DFT results

When InBNP (#8) is calculated with PET-MAD-S 1.6 (machine-learned potential), the ΔEf is 0.04 eV atom⁻¹. When Ir2PtNiSi4 (#6) is calculated with SCAN, the calculated VBM–CBM gap is 0.00 eV. We ran PBEsol on B2 CoFe (Pm-3m) and found that its bulk modulus is 220 GPa. As measured, it has a bulk modulus of 188 GPa (300 K). When Ni2SnBi (P-6m2) is calculated with PBEsol, the cell volume per atom is 17.7 Å³/atom. When GeTe (#186) is calculated with r2SCAN (remark: doubtful: it includes the strain energy of another functional's geometry), the ΔEf is 0.14 eV atom⁻¹. When GeTe (R3m) is measured, the formation enthalpy is -7.8 kcal/mol (298 K). We ran PBEsol on AgSnF6 (#2) ((001) plane strained biaxially by +3%) and found that its near-Fermi-level density of states (DOS, window half-width ≈ 0.2 eV) is 0.757 states/eV per atom, its total energy per atom referenced to zero strain is 3.219 meV atom⁻¹ and its direction-averaged in-plane stress σip (positive for tension) is 1.046 GPa. We ran LDA on CuAu-ordered InGaP2 (#115) and found that its cell volume per atom is 22.4 Å³/atom. When GeSn7 (#215) is calculated with PBE, the calculated density is 5.330 g/cc, the avg. NN distance rNN is 2.791 Å, the unit-cell parameter a is 6.554 Å and the average Sn-site bond length (4 nearest neighbors) is 2.853 Å. We ran PBE+D3 on Cs2Sn2Cl3Br3 (Pmmm) and found that its ΔEf is -1.56 eV atom⁻¹. When Sr2WMoO6 (#225) is calculated with PET-OMat-S (machine-learned potential), the frequency of the lowest Γ-point optical mode (negative values denote imaginary frequencies) is -162.7 1/cm. When a sheet of ScGeSbTe4 is calculated with r2SCAN (remark: doubtful), the IP is 4.88 eV. We ran PET-OMat-S (machine-learned potential) on Hf3Nb2N5 (#166) and found that its cell volume per atom is 11.4 Å³/atom. When a sheet of In2ClBr (+1% biaxial strain in its plane) is calculated with r2SCAN, the electron effective mass is 0.38 m0. When Ga2Al3P3As2 (#160) ((0001) plane strained biaxially by +0.75%) is calculated with PBE, the unit-cell parameter a is 3.988 Å, the lattice constant c is 48.32 Å, the calculated density is 3.467 g/cc, the avg. NN distance rNN is 2.412 Å, the smallest first-neighbour distance of gallium is 2.391 Å and the maximum first-shell Ga–neighbour separation r_max is 2.488 Å. When hexagonal ReB2 is calculated with revPBE, the near-Fermi-level density of states (DOS, window half-width ≈ 0.2 eV) is 0.207 states/eV per atom. When Li2CoMn3O8 (R-3m) is calculated with PBE, the ΔEf is -1.76 eV atom⁻¹. We ran PBEsol on In2Ga3N5 (#160) and found that its cell volume per atom is 13.0 Å³/atom. When InGa2NAs2 (P3m1) is calculated with PET-OMat-S (machine-learned potential), the cell volume per atom is 21.4 Å³/atom. When gamma-Fe is calculated with PBE (remark: not the ground state), the cell volume per atom is 10.5 Å³/atom. In the lab, it shows a volume of 11.89 Å³/atom (diffraction). We ran PET-OMat-S (machine-learned potential) on perovskite SrTaNO2 (#140) ((100) plane strained biaxially by +4.5%) and found that its total energy per atom referenced to zero strain is 59.40 meV atom⁻¹ and its direction-averaged in-plane stress σip (positive for tension) is 14.71 GPa. We ran rVV10 on ZrSnS3Se (#156) and found that its bulk modulus is 36 GPa. We ran EDIP (force field) on SiC (#156) ((10-10) plane strained biaxially by -1.2%) and found that its total energy per atom referenced to zero strain is 4.648 meV atom⁻¹ and its direction-averaged in-plane stress σip (positive for tension) is -6.061 GPa. We ran PBE on BiIn2GaO6 (#146) and found that its calculated direct band gap is 2.400 eV. We ran PBE+D3(BJ) on lithium formate monohydrate (LiCH3O3) ((001) plane strained biaxially by -1%) and found that its unit-cell parameter a is 9.818 Å, its lattice constant c is 4.864 Å, its calculated density is 1.537 g/cc, its avg. NN distance rNN is 1.207 Å, its smallest first-neighbour distance of hydrogen is 0.990 Å and its maximum first-shell H–neighbour separation r_max is 1.109 Å. In the lab, LiCH3O3 (Pna21) shows a = 9.974, b = 6.41, c = 4.833 Å (single crystal, 110 K, high-resolution single-crystal X-ray diffraction, on the paper's own axes).